Compound, Symmetry, Case, Method, Remark, Result, measured
Na2FeF5(10-1) surface, #15, -, r2SCAN, -, surface energy 0.43 J/m2, -
Sc5S7(001) surface, #12, -, r2SCAN+rVV10, -, surface energy 0.71 J/m2, -
Na2UTiO6, P21/c, -, r2SCAN, -, density 5.83 g/cm³; energy above competing phases 25 meV/atom; cohesive energy 5.89 eV/atom, -
NaLiCdO2, #156, -, "the study of doping limits (r2SCAN, against HSE06's band edges)", -, n-type doping limit below the conduction-band bottom 0.258 eV; p-type doping limit above the valence-band top 1.01 eV, -
Yb2Si2O7, C2/m, -, r2SCAN, -, density 6.14 g/cm³; energy above competing phases -31 meV/atom; cohesive energy 6.32 eV/atom, density 6010 kg/m³ (293 K)
SiPN3(100) surface, #4, -, r2SCAN, -, surface energy 1.72 J/m2, -
AlHf6N3(30-1) surface, #11, -, r2SCAN, -, work function 4.01 eV, -
L12 Ni3Pt, Pm-3m, (110) surface, r2SCAN, -, surface energy 2.26 J/m2, -
TiPt2Cu(112) surface, #139, -, the study of adsorption in HSE06 (starting from r2SCAN's structures), -, adsorption energy of H by HSE06 -0.54 eV; adsorption energy of CO by HSE06 -1.29 eV; adsorption energy of H less that of CO by HSE06 0.75 eV, -
Zn2Ni3SnO8, #12, -, r2SCAN, -, density 6.21 g/cm³; energy above competing phases 18 meV/atom; cohesive energy 4.49 eV/atom; states at Fermi level 0.04 per eV per atom, -
La2InTe, P4/mmm, (212) surface, r2SCAN, -, surface energy 0.59 J/m2, -
Ca2GdO3(10-13) surface, #164, -, r2SCAN+rVV10, -, surface energy 1.02 J/m2, -
Ag4Ta7VF48, #1, -, r2SCAN+D4, the magnetic order is undecided, net moment 0.07 μB/atom, -
Mg3Se2S, #9, -, r2SCAN, -, depth of the self-trapped hole's level 0.63 eV; hole self-trapping energy 0.18 eV, -
Ho3Pt4Al4, #71, -, r2SCAN+rVV10, -, density 11.29 g/cm³; energy above competing phases 16 meV/atom; states at Fermi level 0.58 per eV per atom, -
Ag8Hg4Ge3NbTe8S8, #5, -, r2SCAN+rVV10, -, density 6.31 g/cm³; energy above competing phases 109 meV/atom; cohesive energy 3.07 eV/atom, -
Sr2AuSb, #225, -, r2SCAN, -, energy of the cheapest swap of two unlike atoms 1.44 eV, -
CaMgF4, #15, -, r2SCAN, -, density 3.18 g/cm³; energy above competing phases 36 meV/atom; cohesive energy 5.22 eV/atom, -
wolframite-type ScNbO4(010) surface, -, -, the study of adsorption in HSE06+D4 (starting from r2SCAN's structures), -, adsorption energy of OH by HSE06+D4 2.001 eV, -
MnP-type IrSi, -, -, r2SCAN, -, net moment 0.00 μB/atom, -
Pd3Pt4Al, #139, -, r2SCAN+rVV10, the magnetic order is undecided, net moment 0.00 μB/atom, -
Ca2Mo3O8, #2, -, r2SCAN+U+rVV10, -, density 4.77 g/cm³; energy above competing phases 59 meV/atom, -
Ag2SeF6, #136, -, HSE06, -, theoretical least direct gap 4.56 eV; theoretical band gap with spin-orbit coupling 4.22 eV; density 4.52 g/cm³; energy above competing phases 51 meV/atom, -
BaSrZnWO6, F-43m, -, HSE06, -, net moment 0.00 μB/atom, -
ScHf2N3, #164, -, PBEsol, -, energy of formation -2.00 eV/atom, -
Zn2AsI, #122, -, r2SCAN+rVV10, -, theoretical band gap 1.81 eV, -
CuSn2Sb3, #160, -, r2SCAN+rVV10, -, net moment 0.00 μB/atom, -
Lu2Mn2O7, #227, -, HSE06, -, largest atomic moment 2.68 μB; magnetisation 0.60 T; lead of parallel spins over the best other order 6 meV per magnetic atom, "saturation moment per atom 0.4727 μB (powder, 5 K, magnetization versus field)"
CuMg2AlSe4, #82, -, r2SCAN, -, volume 23.9 Å³/atom, -
MnSi17N24, Pm, -, r2SCAN, -, density 3.27 g/cm³; energy above competing phases 51 meV/atom; cohesive energy 5.89 eV/atom, -
Ag3Zr2F14, #2, -, r2SCAN, -, energy of formation -2.73 eV/atom, -
Sr2Bi2Se5, #164, -, HSE06+D3, -, net moment 0.00 μB/atom, -